Sc4GaN5 [No. 12] was studied in DFT (LDA), where its volume per atom equals 11 A^3/atom.
Within SevenNet-l3i5+D3(BJ) (machine-learned potential), MgZn5O6 [No. 157] is found to have a volume per atom of 12 A^3/atom.
Ge3Hf3N8 [P-6] (-2% biaxial strain in the (0001) plane) was studied in DFT-PBE, where its volume per atom equals 15 A^3/atom.
PbTi2NbO6 [No. 155] was studied in CHGNet 0.3.0 (machine-learned potential) (remark: doubtful: it relaxed to a cell whose proportions differ from the given one's by over 8%), where its volume per atom equals 12 A^3/atom.
SrMgSe2 [R-3m] (+0.75% biaxial strain in the (0001) plane) was studied in PBEsol+D3, where its volume per atom equals 25 A^3/atom.
Zr2TaNbSi4 [P2/m] was studied in DFT-r2SCAN, where its volume per atom equals 18 A^3/atom.
Fe2Co6NiSi3 [No. 139] (uniaxial strain ε = -2% along [100]) was studied in MACE-MPA-0 (machine-learned potential), where its volume per atom equals 11 A^3/atom.
CuGaSi [No. 215] was studied in PET-OMat-S (machine-learned potential), where its volume per atom equals 16 A^3/atom.
KNa2AgO2 [No. 107] was studied in PBE+D3, where its volume per atom equals 18 A^3/atom.
Mg5CdO6 [No. 10] was studied in MACE-MPA-0 (machine-learned potential), where its volume per atom equals 10 A^3/atom.
Ti5NbN6 [No. 164] (uniaxial strain ε = +1.5% along [1-100]) was studied in DFT-PBEsol, where its volume per atom equals 10 A^3/atom.
InGaTe2 [No. 140] (+3.6% isotropic strain within the (001) plane) was studied in CHGNet 0.3.0 (machine-learned potential), where its volume per atom equals 33 A^3/atom.
PbTiO3 [No. 74] was studied in DFT-r2SCAN, where its volume per atom equals 12 A^3/atom. In experiments on PbTiO3 (P4mm), the volume is 12.63 Å³/atom (diffraction).
SrAl2HfO6 [No. 123] was studied in DFT-PBEsol, where its volume per atom equals 10 A^3/atom.
Rb2Li2TeSe3 [No. 156] (under 0.5 GPa) was studied in PET-OMat-S (machine-learned potential), where its volume per atom equals 32 A^3/atom.
NbSi3C2Ge2 [Amm2] (at 5 GPa) was studied in DFT-PBEsol, where its volume per atom equals 15 A^3/atom.
Within AM05, 4H-SiC [No. 186] is found to have a volume per atom of 10 A^3/atom. Experimentally, SiC (24-layer polytype, R3m) has a volume of 10.37 Å³/atom (diffraction).
K2PtC2 [No. 164] was studied in DFT-r2SCAN, where its volume per atom equals 24 A^3/atom.
Mn2Ge2O7 [No. 12] was studied in PBE+U, where its volume per atom equals 13 A^3/atom.
cubic HfO2 was studied in revPBE, where its volume per atom equals 11 A^3/atom. Measurements on it find a volume of 11.15 Å³/atom (diffraction).
Within GFN1-xTB (tight binding), BN [No. 187] is found to have a volume per atom of 9 A^3/atom. Experiment gives BN (F-43m) a volume of 5.91 Å³/atom (diffraction).
Within DFT-PBEsol, tetragonal SrRuO3 [No. 140] (uniaxial strain ε = +1.2% along [100]) is found to have a volume per atom of 12 A^3/atom. In experiments on unstrained SrRuO3 (Pnma), the volume is 12.08 Å³/atom (diffraction).
BiInMn2O6 [No. 146] was studied in PBE+U, where its volume per atom equals 12 A^3/atom.
Within DFT (LDA), AlIn3P4 [No. 215] is found to have a volume per atom of 23 A^3/atom.
HfZr3Si8 [No. 38] was studied in DFT-PBE, where its volume per atom equals 17 A^3/atom.
Within PET-OMat-S (machine-learned potential), GaAlN2 [P3m1] (-1.5% biaxial strain in the (11-20) plane) is found to have a volume per atom of 11 A^3/atom.
WTi3O8 [No. 21] (-1.5% isotropic strain within the (010) plane) was studied in SevenNet-l3i5 (machine-learned potential), where its volume per atom equals 12 A^3/atom.
B4P2AsSb [No. 160] was studied in DFT-PBE, where its volume per atom equals 14 A^3/atom.
In3GaP4 [No. 160] (uniaxial strain ε = +1% along [0001]) was studied in GFN1-xTB (tight binding), where its volume per atom equals 25 A^3/atom.
Al4P3N [No. 38] was studied in DFT (LDA), where its volume per atom equals 17 A^3/atom.
Within DFT-PBEsol, HgCr2S4 [No. 227] is found to have a volume per atom of 19 A^3/atom.
Within DFT-PBE, Pd2GeSi [Pmn21] (+3% uniaxial strain along [010]) is found to have a volume per atom of 16 A^3/atom.